DFT results

intermetallic Zr<sub>4</sub>NbGa<sub>3</sub> (I4/mcm), (2 1 0) facet / DFT (r2SCAN) / surface energy γ: 1.94 J/m2
LiMg<sub>2</sub>GaS<sub>4</sub> (lithium magnesium gallium sulfide) (I-42m) / r2SCAN+rVV10 / net magnetization: 0.00 Bohr magnetons per atom
Sr<sub>4</sub>V<sub>4</sub>O<sub>11</sub> (strontium vanadium oxide) (R-3m) / hybrid DFT (HSE06) / calculated E<sub>g</sub>: 2.05 eV
Hf<sub>4</sub>BN<sub>2</sub> (Cmcm), (0 0 1) facet / RPBE (remark: on (001), next to Hf) / dissociation barrier of adsorbed CO (RPBE): 0.66 eV / dissociative chemisorption energy of CO with fragments on neighbouring sites at the RPBE level: -4.21 eV / DFT-RPBE transition state energy for dissociative chemisorption of CO: -1.756 eV
intermetallic ErTi<sub>2</sub>Fe<sub>9</sub> (R-3m), (11-26) facet / DFT (r2SCAN) / work function Φ: 4.01 eV
IrTe2 (P-3m1) / r2SCAN+rVV10 / mean atomic volume: 24.4 Å^3/atom [lab value: IrTe2 (C2): volume = 23.77 Å³/atom (100 K, diffraction)]
Pd<sub>4</sub>ZnSi (palladium zinc silicide) (Pnma), (2 1 0) facet / RPBE / work function Φ: 4.56 eV
Mg2InPN4 (Pmn21) / r2SCANh / mean atomic volume: 11.8 Å^3/atom